LDA predicts that α-GeTe (+1.5% (0001) biaxial strain) has an average volume per atom of 25.8 Å^3/atom. Measurements on unstrained GeTe (Fm-3m) find a volume of 27.16 Å³/atom (diffraction).

PET-OMat-S (machine-learned potential) gives Ga₇As₆Sb (I-4m2) (+0.8% (001) biaxial strain) an average volume per atom of 24.9 Å^3/atom.

PET-OMat-S (machine-learned potential) gives ordered W₀.₅Mo₀.₅N (P3m1) an average volume per atom of 10.2 Å^3/atom.

PBEsol predicts that SnSi₃C₂Ge₂ (Pmm2) (+1% (001) biaxial strain) has an average volume per atom of 16.8 Å^3/atom.

PBEsol predicts that ordered Ta₀.₆Nb₀.₄N (Amm2) has an average volume per atom of 10.6 Å^3/atom.

SevenNet-0 (machine-learned potential) predicts that NaI (Fm-3m) has an average volume per atom of 34.5 Å^3/atom. When it is measured, the volume is 33.90 Å³/atom (diffraction).

PBE gives Ti (Fm-3m) an average volume per atom of 17.3 Å^3/atom. In the lab, Ti (P63/mmc) shows a volume of 17.66 Å³/atom (diffraction).

MACE-MPA-0 (machine-learned potential) predicts that LiCrNbO₄ (Imma) (remark: doubtful: it relaxed to a cell whose proportions differ from the given one's by over 8%) has an average volume per atom of 11.3 Å^3/atom.

PBEsol predicts that Cs₂AuPBr₆ (P4/mmm) has an average volume per atom of 30.4 Å^3/atom.

PET-OMat-S (machine-learned potential) gives ordered In₀.₅Ga₀.₅N (P-4m2) an average volume per atom of 13.8 Å^3/atom.

PET-OMat-S (machine-learned potential) predicts that pyrite IrO₂ has an average volume per atom of 10.0 Å^3/atom. Measurements on IrO2 (P42/mnm) find a volume of 10.68 Å³/atom (diffraction).

PBE+D3(BJ) predicts that HfZrSe2Te2 (Pm) has an average volume per atom of 26.5 Å^3/atom.